DFT results

- GeLa2Ni8Si (Immm, No. 71): BEEF-vdW computed band-gap energy 0.00 eV
- Ba3N3Ta (Cmcm, No. 63): MACE-MPA-0 (machine-learned potential) formation energy -0.77 eV per atom
- barium aluminum niobate (Fm-3m, No. 225): DFT (PBEsol) G_VRH 103.8 GPa, modulus of elasticity (Hill average) 259.5 GPa, C11 274.1 GPa, C12 122.8 GPa, C44 128.2 GPa
- ZnZrPbO5 (P-1): r2SCAN meta-GGA (remark: without LO-TO splitting) top zone-centre optical mode 706 cm⁻¹
- Cl4H2KRb (I422, No. 97): HSE06 hybrid DFT computed band-gap energy 6.77 eV
- C15 Co2Ti: WC V/N 11.8 Å^3/atom; vs lab value: volume = 12.55 Å³/atom (diffraction)
- lithium antimonide (Fm-3m, No. 225), +1.2% shear strain between [110] and [001]: AM05 (remark: without LO-TO splitting) top zone-centre optical mode 373 cm⁻¹
- BGaNP (P3m1, No. 156): DFT (PBEsol) a-axis length 3.179 Å, lattice constant c 5.350 Å, crystal density 4.452 g/cm³, average nearest-neighbor distance 1.773 Å, minimum first-shell distance around N 1.577 Å, longest N–neighbour distance in the first coordination sphere 1.577 Å
- Au2CuSn (R3m, No. 160): HSE06 hybrid DFT V/N 19.1 Å^3/atom
- AgCl5Li4 (R3m, No. 160), +2% uniaxial strain along [1-100]: GW (G0W0@PBEsol) computed Eg (direct) 4.904 eV
- NiRuW2 (Pmm2, No. 25): DFT (PBEsol) min. optical phonon freq. at Γ (imag. as negative) 82.57 cm⁻¹
- Cu2LaNi3 (P6/mmm, No. 191), -1.2% biaxial strain in the (0001) plane: HSE06 hybrid DFT V/N 14.4 Å^3/atom
- Cd2Cu (Fm-3m, No. 225): DFT (PBEsol) computed band-gap energy 0.00 eV
- AuTi2V (Ama2, No. 40): BEEF-vdW formation energy -0.20 eV per atom
- Au2Ba (P6/mmm, No. 191): HSEsol min. optical phonon freq. at Γ (imag. as negative) 51.69 cm⁻¹
- Ag3RbSe2 (P-3m1, No. 164): r²SCAN+D3(BJ) (remark: doubtful: it includes the strain energy of another functional's geometry) formation energy -0.44 eV per atom
- Br2ClInMg (P4/mmm, No. 123): GAM highest Γ-point phonon frequency of the simulation cell 274.5 cm⁻¹
- chalcopyrite silver thiogallate: HSE06 hybrid DFT computed Eg (direct) 2.229 eV; vs lab value: band gap = 2.73 eV (chalcopyrite, 300 K)
- CuNb2Sb3 (P-4m2, No. 115), +1.5% uniaxial strain along [001]: vdW-DF2 (remark: without LO-TO splitting) top zone-centre optical mode 181 cm⁻¹
- lanthanum oxybromide (P4/nmm, No. 129), at 0.5 GPa: r2SCAN meta-GGA V/N 21.5 Å^3/atom; vs lab value: LaOBr (P4/nmm) at ambient pressure: volume = 21.31 Å³/atom (diffraction)
- As2Cd2Sr (P-3m1, No. 164): DFT (PBEsol) formation energy -0.62 eV per atom
- AlSBr (C2/m), on the lattice of AlSCl: HSE06+D3(BJ) computed band-gap energy 4.25 eV
- AsCa4OSb (I4mm, No. 107): r2SCAN meta-GGA (remark: without LO-TO splitting) top zone-centre optical mode 379 cm⁻¹
- Cd4MgO5 (I4/m, No. 87), +2% biaxial strain in the (100) plane: DFT-LDA density of states N(E) averaged over approximately EF ± 0.2 eV 0.116 states/eV per atom
- BrClF4HfK2 (Cm, No. 8), at 3 GPa: HSE06+BSE Eb (lowest direct exciton) 2.000 eV, spectral position of the lowest-energy bright exciton 4.946 eV, n(589 nm) with excitonic effects 1.758
- GaInSe2 (R3m, No. 160): HSE06+D3(BJ) conduction-band effective mass 0.13 m_e
- InSn (P6_3/mmc, No. 194): optB86b-vdW (remark: doubtful) ⟨vF⟩ 10.05 10⁵ m/s
- S2TeZn3 (I-4m2, No. 119), -1.5% uniaxial strain along [001]: Stillinger-Weber (force field) V/N 22.7 Å^3/atom
- MgSnSiO5 (Cc): DFT (PBEsol) formation energy -2.40 eV per atom
- Br3Hg2I (Pmm2, No. 25): DFT-LDA V/N 32.6 Å^3/atom
- ScInBiO2 (I4mm): MACE-MPA-0 (machine-learned potential) (remark: without LO-TO splitting) top zone-centre optical mode 534 cm⁻¹
- Cr3N2 (R-3m, No. 166), -0.8% uniaxial strain along [1-100]: MACE-MPA-0 (machine-learned potential) V/N 8.8 Å^3/atom